DFT results

[hybrid DFT (HSE06)] Ag2 S3 Ti1 in P31m, No. 157: theoretical smallest direct gap = 1.51 eV, bandgap calculated with spin–orbit coupling (SOC) = 1.35 eV
[r2SCAN0] Ba16 Cu1 Hf3 O24 in P1̄, No. 2: theoretical band-gap energy = 2.11 eV
[hybrid DFT (HSE06)] Mg3 O4 Zn1 in P4/mmm, No. 123: E_f = -2.45 eV atom⁻¹
[DFT (r2SCAN)] Hg2Sb2O7 in Fd-3m, (331) surface (remark: may be polar): surface energy γ = 1.47 J/m2
[DFT (r2SCAN)] Zr7Sn2C6 in P-3m1: bulk modulus B = 169 GPa
[r2SCAN+rVV10] K6FeSb5S12 in C2: E_f = -0.86 eV atom⁻¹
[DFT (r2SCAN)] Ca2 Li2 Si1 Te1 in Pmc2₁, No. 26: magnetic moment per atom = 0.00 μ_B/atom
[DFT (r2SCAN)] SrPbAl4O2(BO3)4 in P-1: bulk modulus B = 55 GPa
[DFT (r2SCAN)] CuAl2-type dichromium boride: mass per unit volume = 6.88 g/cm^3, energy above the lowest-energy combination of other phases = 66 meV per atom, cohesive energy = 4.61 eV atom⁻¹, density of states at the Fermi energy = 0.71 per eV per atom; vs measured: density = 6.53 g/cm³ (tetragonal)
[hybrid DFT (HSE06)] Ca2PI in R-3m: magnetic moment per atom = 0.00 μ_B/atom
[DFT (r2SCAN)] (011̄1)-oriented C4 W9 surface in R32, No. 155: surface energy γ = 2.95 J/m2
[DFT (r2SCAN)] double perovskite La₂MgGeO₆: magnetic moment per atom = 0.00 μ_B/atom
[the study of doping limits (r2SCAN+rVV10, against HSE06's band edges)] Re2Se3S in P-1: VBM-referenced Fermi energy at the hole-doping limit = -0.09 eV, n-type dopability limit below the conduction-band minimum (CBM) = -0.60 eV
[harmonic phonons (r2SCAN+U, with PBEsol+U's Born charges)] manganese(II) molybdate in Cmcm, No. 63: r2SCAN+U frequency of the lowest zone-center optical mode (imaginary reported as negative) = 99 1/cm, highest Γ-point phonon frequency without LO-TO splitting (r2SCAN+U) = 928 1/cm, minimum phonon frequency over cell-doubling q-points calculated with r2SCAN+U (negative values indicate imaginary modes) = 64 1/cm, lowest phonon frequency ω_min in r2SCAN+U (negative if imaginary, otherwise set to 0) = 0 1/cm, phonon ω_max (r2SCAN+U) = 959 1/cm, ⟨ωph⟩ (r2SCAN+U) = 367 1/cm; vs measured: MnMoO4 (C2/m): highest zone-centre phonon = 944 cm⁻¹ (powder, Raman spectroscopy)
[r2SCAN+rVV10] O2 S1 Se1 Zr2 in P4/nmm, No. 129: energy above the lowest-energy combination of other phases = 12 meV per atom
[r2SCAN+rVV10] Ba2 Ir1 in P6₃/mmc, No. 194: mass per unit volume = 6.12 g/cm^3, energy above the lowest-energy combination of other phases = 255 meV per atom, cohesive energy = 3.99 eV atom⁻¹, density of states at the Fermi energy = 0.45 per eV per atom